Crystal  Space group  System  Method  Remark  Result  lab value
dittmarite-type KH2MnPO5  -  (100) surface, 11.3-Å-thick slab  PET-OMat-S (machine-learned potential)  not the ground state  surface energy γ 0.4 J m-2  -
WO3  P4/nmm  Pt substituting for W, 1 in 8  r2SCAN  -  ΔE_sub 9.9 eV  -
TiNi2Al5  -  (100) film, thickness t ≈ 8 Å (ordered-cell indices), Pt substitution at the outermost Al sites  OFR2  -  work function φ 4.7 eV  -
monoclinic Ca6O5F  C2/m  Cl_O center (site 3 of 3), sublattice concentration 1/15  HSE06  doubtful: the run may have ended in a false, metastable or unconverged electronic or spin state  density of electronic states g(E) within roughly 0.4 eV on either side of the Fermi level 0.204 states/eV per atom  -
Sr2ScBiO6  P21/c  (010) surface, 8.7 Å film  r2SCAN  -  CBM depth below vacuum 4.7 eV  -
Mn3N  -  (11-20) film, about 8 Å thick, with rhenium in place of the outermost manganese  PBEsol+DMFT  -  theoretical electronic band gap 0.0 eV  -
tetragonal Ag2Cu7  I4/mmm  (001) surface, 15.2-Å-thick slab  MEAM (force field)  -  surface energy γ 1.0 J m-2  -
Ti4IrCu  -  (110) film, about 8 Å thick, with Au for the outermost Cu  HISS  -  total magnetic moment per atom 0.2 μ_B/atom  -
monoclinic Cd5HgS5Se  Pm  -  PET-OMAD-S (machine-learned potential)  -  bulk modulus B0 58 GPa  -
Fe2Pt9Zn  P4/mmm  neutral Pt-on-Zn antisite, 48-atom cell, from the pure elements  r2SCAN+rVV10  doubtful: it includes the strain energy of another functional's geometry  formation energy E_f 1.6 eV  -
monoclinic Ag4ZnIn2  C2/m  (100) surface, 11.9-Å-thick slab  HSE06  -  work function φ 3.9 eV  -
orthorhombic Ti5Ge  Cmmm  -  PET-MAD-S 1.6 (machine-learned potential)  -  ΔHf -0.3 eV atom⁻¹  -
trigonal ordered CsYS1.5Te0.5  P3m1  (11-20) surface, 4.1-Å-thick slab  r2SCAN  -  IP 4.9 eV  -
orthorhombic Cs2Pt3Te4  Fmmm  -  r2SCAN  -  ΔHf -0.8 eV atom⁻¹  -
tetragonal Ca2Pt7ZnP3  I-4m2  Au_Pt center (site 1 of 4), sublattice concentration 1/14  r2SCAN  -  lattice parameter along the a axis 4.028 Å; lattice parameter c 26.88 Å; mean dopant–neighbour distance over the 12 closest atoms 2.839 Å; volume change per atom 0.685 %  -
hexagonal Ba2IrO6  P63mc  Pt_Ir center, sublattice concentration 1/4  r2SCAN  -  density of electronic states g(E) within roughly 0.4 eV on either side of the Fermi level 0.641 states/eV per atom  -
kusachiite (copper bismuthate)  -  -  r2SCAN  not the ground state  density of electronic states g(E) within roughly 0.4 eV on either side of the Fermi level 0.025 states/eV per atom; degree of spin polarisation around EF 71.33 %; maximum local spin moment 0.632 μ_B  ordered moment = 0.63 μB (for Cu, very low temperature)
tetragonal Cu2SiSe4  I-42m  (101) surface, 14.2-Å-thick slab  PET-OMat-S (machine-learned potential)  -  surface energy γ 0.2 J m-2  -
MgSc2Fe  P4/mmm  (110) surface, 8.8 Å film  r2SCAN  -  mean NN distance 2.699 Å; film thickness measured between the outermost atomic centers 6.727 Å; smallest interatomic separation 2.478 Å  -
trigonal ordered Ga0.5Al0.5Te0.25Se0.75  P3m1  neutral V_Al center (site 2 of 4), supercell size: 48 atoms, reference: pure elements  SCAN  doubtful: it includes the strain energy of another functional's geometry  formation energy E_f 3.1 eV  -
AuZn  P213  (001) surface, 7.5 Å film  r2SCAN  -  work function φ 4.7 eV  -
hexagonal Zr4InSiC2  P-6m2  neutral V_Zr center (site 2 of 2), supercell size: 32 atoms, reference: pure elements  r2SCAN  -  formation energy E_f 5.1 eV  -
trigonal mercury(II) bromide (HgBr2)  P-3m1  neutral Br_i center, 27 atoms per supercell  rev-vdW-DF2  -  theoretical largest gap near EF 0.640 eV; theoretical electronic gap between occupied and empty levels 0.000 eV  undoped HgBr2 (Cmc21): band gap = 3.3 eV
tetragonal Nb8Co  I4/mmm  -  PET-OMat-S (machine-learned potential)  -  shear modulus (VRH average) 33.09 GPa; Young's modulus E in the Hill approximation 93.48 GPa; single-crystal elastic constant C11 256.0 GPa; single-crystal elastic constant C12 132.9 GPa; single-crystal elastic constant C13 143.9 GPa; single-crystal elastic constant C33 247.5 GPa  -